{"compound": "KNCO", "space_group": "R3m", "method": "PBEsol", "calculated smallest direct gap [eV]": 4.686}
{"compound": "Ti2Sn", "space_group": "P63/mmc", "system": "+1.5% uniaxial strain along [11-20]", "method": "PET-MAD-S 1.6 (machine-learned potential)", "volume [Å³ per atom]": 18, "experimental value": "unstrained Ti2Sn (P63/mmc): volume = 17.81 Å³/atom (diffraction)"}
{"compound": "Pb4SSeTe2", "space_group": "P4/mmm", "method": "SevenNet-l3i5 (machine-learned potential)", "lowest optical phonon at the zone centre (negative if imaginary) [cm⁻¹]": -87.73}
{"compound": "W2Mo2CrC5", "space_group": "Amm2", "system": "-1.5% biaxial strain in the (001) plane", "method": "PET-OMat-S (machine-learned potential)", "volume [Å³ per atom]": 10}